Calculations on Ag2NiSiTe4 (I-42m) with DFT-r2SCAN yield a formation energy of -0.06 eV per atom.
Calculations on 1T-HfSe2 (+2.25% shear, axes [11-20] and [1-100]) with rev-vdW-DF2 yield an energy relative to the unstrained cell of 1.863 meV/atom and a shear stress of 1.070 GPa.
With HSE06+D3, we obtain for La4HF3Cl8 (Imm2, No. 44) (at 1.5 GPa) a lattice constant a of 4.102 Å, a lattice constant b of 24.80 Å, a lattice constant c of 7.128 Å, a density of 4.109 g/cm³, a mean distance to the nearest neighbour of 2.642 Å and a shortest distance from H to its first shell of neighbours of 2.317 Å.
Calculations on TiCoCu (I4mm) (at 7.5 GPa) with MACE-MPA-0 (machine-learned potential) yield a volume of 12.5 Å³ per atom.
Calculations on Sn3GeSi2 (C222, No. 21) with DFT-HSE06 yield an energy relative to the I-4m2 order of -0.224 meV/atom.
With DFT-r2SCAN, we obtain for Ga2Al4N3P3 (Cm, No. 8) an electron effective mass of 0.29 electron masses.
Calculations on La6BiSe8 (Fm-3m, No. 225) with DFT-PBEsol yield a formation energy of -1.72 eV per atom.
With SCAN, we obtain for Pb5Se2I6 (C2/m, No. 12) (constrained to the Pb5S2I6 lattice) an electron effective mass of 0.44 electron masses.
With rVV10, we obtain for C2HCl5 (Pnma, No. 62) (+0.8% [001] uniaxial strain) an electron effective mass of 1.99 electron masses.
With DFT-PBEsol, we obtain for Fe7Ni3 (C2/m, No. 12) (-1% [001] uniaxial strain) a density of states within about 0.2 eV of the Fermi level of 1.246 states/eV per atom, a spin polarisation near the Fermi level of -2.19 %, a largest spin moment on one atom of 2.299 μB, an energy relative to the unstrained cell of 0.469 meV/atom and a uniaxial stress, positive in tension of -1.268 GPa.
With DFT (LDA), we obtain for NbW (P4/mmm, No. 123) a density of states within about 0.4 eV of the Fermi level of 0.700 states/eV per atom.
With MACE-MPA-0 (machine-learned potential), we obtain for MgZrSi2O7 (C2, No. 5) a lowest optical phonon at the zone centre (negative if imaginary) of 101.2 cm⁻¹.
With MACE-MPA-0 (machine-learned potential), we obtain for fluorite CaF2 (-1% [111] uniaxial strain) a volume of 14.1 Å³ per atom. As measured, unstrained CaF2 (Fm-3m) has a volume of 13.59 Å³/atom (diffraction).
Calculations on Ti3CoPd2Ge3 (Amm2, No. 38) with TPSS yield a density of states within about 0.2 eV of the Fermi level of 0.811 states/eV per atom.
Calculations on Ti2Mo (C2/m) with MS0 (remark: doubtful: it includes the strain energy of another functional's geometry) yield a formation energy of -0.09 eV per atom.
With PBEsol+DMFT, we obtain for Fe3CoPt2 (P2/m) (-2.4% biaxial strain in the (010) plane) a largest lasting moment of a d shell in the paramagnet of 2.367 μB and a largest instantaneous moment of a d shell of 2.671 μB.